{"compound": "MoVC", "space_group": "P3m1, no. 156", "method": "PBEsol", "formation enthalpy [eV per atom]": -0.38}
{"compound": "NbRuN2", "space_group": "P-3m1, no. 164", "method": "PET-MAD-S 1.6 (machine-learned potential)", "formation enthalpy [eV per atom]": -0.19}
{"compound": "TiSiC2", "space_group": "R3m", "system": "+2% biaxial strain in the (0001) plane, other dimensions held", "method": "PBEsol", "lowest zone-center optical phonon frequency (negative if imaginary) [cm^-1]": 174.9}
{"compound": "ordered In0.5Al0.5P", "space_group": "P-4m2, no. 115", "method": "PBEsol", "cell volume per atom [Å³/atom]": 22.8}
{"compound": "ordered AlAs0.5Sb0.5", "space_group": "P-4m2, no. 115", "system": "-1% (001) biaxial strain", "method": "PBEsol on HSE06 bands+SOC", "remark": "doubtful", "μh (300 K, directional average) [cm2/V·s]": 655.6, "hole mobility at 300 K averaged over directions in the strained plane [cm2/V·s]": 756.9, "μh,⊥ (⊥ to strained plane, T = 300 K) [cm2/V·s]": 453.0}
{"compound": "rock-salt NaBr", "system": "+3% (111) biaxial strain", "method": "PBEsol", "lowest zone-center optical phonon frequency (negative if imaginary) [cm^-1]": 126.3}
{"compound": "O3-NaScO2", "space_group": "R-3m", "system": "at 2 GPa", "method": "GW (G0W0 from PBEsol)", "theoretical direct gap Eg,dir [eV]": 7.200}
{"compound": "Au2Lu", "space_group": "I4/mmm, no. 139", "method": "PBEsol", "remark": "without LO-TO splitting", "maximum zone-center phonon frequency (no LO-TO splitting) [cm^-1]": 135}
{"compound": "anti-CdI2-type Ta2C", "system": "3 GPa", "method": "PBEsol", "theoretical band gap [eV]": 0.00, "experiment": "Ta2C (P-3m1) at ambient pressure: band gap = 0 eV (a metal, no gap)"}
{"compound": "CoZrP", "space_group": "F-43m, no. 216", "method": "PBEsol", "remark": "without LO-TO splitting", "maximum zone-center phonon frequency (no LO-TO splitting) [cm^-1]": 303}
{"compound": "V3NbN4", "space_group": "P4/mmm", "method": "PET-OMat-S (machine-learned potential)", "formation enthalpy [eV per atom]": -0.97}
{"compound": "AlB2-type TiB2", "space_group": "P6/mmm", "system": "-3% biaxial strain in the (0001) plane", "method": "RPBE", "ρλ product along [001] [10⁻¹⁶ Ω m²]": 23.94, "E_strain [meV atom⁻¹]": 34.24, "average in-plane normal stress (+ tensile, − compressive) [GPa]": -21.91}
{"compound": "AlSb", "space_group": "F-43m", "method": "PBEsol", "cell volume per atom [Å³/atom]": 29.3, "experiment": "volume = 28.86 Å³/atom (diffraction)"}
{"compound": "cubic SrF2", "system": "-1.5% (110) biaxial strain", "method": "HSE06@PBE", "theoretical band gap [eV]": 9.17}
{"compound": "YC6", "space_group": "Pm-3m", "method": "TPSS", "lowest zone-center optical phonon frequency (negative if imaginary) [cm^-1]": -643.9}
{"compound": "Ga3As2Sb", "space_group": "I-4m2, no. 119", "method": "HSE06", "theoretical band gap [eV]": 0.90}
{"compound": "Ag5Sr", "space_group": "P6/mmm, no. 191", "method": "LDA", "electronic density of states near the Fermi level (within about 0.2 eV) [states/eV per atom]": 0.399}
{"compound": "fluorite-type SnO2", "method": "BLYP", "electronic density of states near the Fermi level (within about 0.2 eV) [states/eV per atom]": 0.025, "energy relative to the rutile phase [meV atom⁻¹]": 270.8}
{"compound": "half-Heusler NiTiSi", "system": "15 GPa", "method": "PET-OMat-S (machine-learned potential)", "lattice thermal conductivity (κxx + κyy + κzz)/3 at 300 K [W m-1 K-1]": 45.77, "lattice thermal conductivity (κxx + κyy + κzz)/3 at 300 K with one isotope per element [W m-1 K-1]": 51.41}
{"compound": "HfSiC2", "space_group": "P-4m2, no. 115", "system": "ε_[100] = -2%, uniaxial", "method": "PBEsol", "E_strain [meV atom⁻¹]": 4.467, "axial stress under uniaxial loading (tensile positive) [GPa]": -5.667}
{"compound": "SrSi2", "space_group": "P-3m1", "method": "PBEsol", "bulk resistivity × MFP, directional mean [10⁻¹⁶ Ω m²]": 29.12, "(ρλ)_ab [10⁻¹⁶ Ω m²]": 25.66, "ρλ product along [001] [10⁻¹⁶ Ω m²]": 39.85, "ν (Hill average)": 0.249, "longitudinal wave velocity of the polycrystalline aggregate [km/s]": 5.522, "polycrystalline shear wave velocity [km/s]": 3.193}
{"compound": "AgBaSF", "space_group": "P4/nmm, no. 129", "method": "LDA+U", "theoretical direct gap Eg,dir [eV]": 1.565}
{"compound": "full-Heusler SnNi2Lu", "method": "LDA", "cell volume per atom [Å³/atom]": 15.1, "experiment": "volume = 15.97 Å³/atom (diffraction)"}
{"compound": "ZnKP", "space_group": "P63/mmc, no. 194", "method": "PET-OMAD-S (machine-learned potential)", "remark": "without LO-TO splitting", "maximum zone-center phonon frequency (no LO-TO splitting) [cm^-1]": 322}
{"compound": "NaZnAs", "space_group": "P4/nmm", "method": "PBEsol", "C44 [GPa]": 20.69, "highest Γ-point phonon frequency of the simulation cell [cm^-1]": 230.1, "ν (Hill average)": 0.270, "longitudinal wave velocity of the polycrystalline aggregate [km/s]": 4.030, "polycrystalline shear wave velocity [km/s]": 2.263, "elastic-constant Debye temperature TD [K]": 276.4}
{"compound": "rock-salt NaF", "system": "6 GPa", "method": "PBEsol", "cell volume per atom [Å³/atom]": 11.3, "experiment": "NaF (Fm-3m) at ambient pressure: volume = 12.49 Å³/atom (341 K, diffraction)"}
{"compound": "Al2InN3", "space_group": "P3m1, no. 156", "method": "PBEsol", "remark": "without LO-TO splitting", "maximum zone-center phonon frequency (no LO-TO splitting) [cm^-1]": 779}
{"compound": "cubic BP", "system": "+2.25% shear deformation between [110] and [001]", "method": "GFN1-xTB (tight binding)", "remark": "doubtful", "me* [m_e]": 0.52, "experiment": "unstrained BP (zincblende, F-43m): electron mass = 0.67 m_e (300 K)"}
{"compound": "hexagonal LaCl3", "system": "-1.5% (0001) biaxial strain", "method": "PET-OMat-S (machine-learned potential)", "cell volume per atom [Å³/atom]": 26.8}
{"compound": "PdK2C2", "space_group": "P-3m1, no. 164", "system": "ε_[0001] = +0.5%, uniaxial", "method": "HSE06@PBE", "theoretical direct gap Eg,dir [eV]": 2.373, "experiment": "unstrained PdK2C2 (P-3m1): smallest direct gap = 2.55 eV (powder, diffuse reflectance)"}
{"compound": "PdRh3", "space_group": "Pm-3m", "method": "PBEsol", "electronic density of states near the Fermi level (within about 0.4 eV) [states/eV per atom]": 1.649, "Voigt–Reuss–Hill shear modulus [GPa]": 129.0, "Young's modulus E in the Hill approximation [GPa]": 334.0, "highest Γ-point phonon frequency of the simulation cell [cm^-1]": 237.0, "mixing enthalpy (reference states: Pd and Rh, both in space group Fm-3m) [meV atom⁻¹]": 93.97, "ν (Hill average)": 0.294}
{"compound": "TaHfCN", "space_group": "P4/mmm, no. 123", "method": "SCAN", "remark": "doubtful: it includes the strain energy of another functional's geometry", "formation enthalpy [eV per atom]": -1.24}